Calculated properties

Task: estimate the DFT-r2SCAN result for P (Pa-3) (at 6 GPa) (remark: doubtful).
Answer: density of states within about 0.4 eV of the Fermi level 0.303 states/eV per atom

As measured, As4S3 (Pnma) at ambient pressure has a volume of 26.08 Å³/atom (diffraction).
Q: What does r2SCAN+D3(BJ) give for dimorphite (tetraarsenic trisulfide) (at p = 2 GPa)?
A: The volume is 23 Å³ per atom.

Q: What does MACE-MPA-0+D3(BJ) (machine-learned potential) give for monoclinic strontium tungstate (P2/c) (ε_[001] = +3%, uniaxial)?
A: The energy relative to the unstrained cell is 4.870 meV/atom and the uniaxial stress, positive in tension is 3.699 GPa.

Q: What does M06-2X give for triclinic C4H12I4N2 (P-1) (at p = 3 GPa)?
A: The theoretical smallest direct gap is 5.040 eV.

Task: estimate the DFT-HSE06 result for tetragonal Ti2Ag3 (I4/mmm) (at p = 5 GPa).
Answer: theoretical band gap 0.0 eV

Task: estimate the DFT-PBEsol result for MnFe5Ni6 (Cmmm).
Answer: longitudinal speed of sound in a polycrystal 6.081 km/s, transverse speed of sound in a polycrystal 3.364 km/s and elastic Debye temperature 504.7 K

Task: estimate the DSH result for C16H6Cl2N4 (P21/c) (at 6 GPa).
Answer: theoretical band gap 2.5 eV

Task: estimate the vdW-DF-cx result for Sn2HgSeTe2 (Imm2).
Answer: formation energy -0.3 eV per atom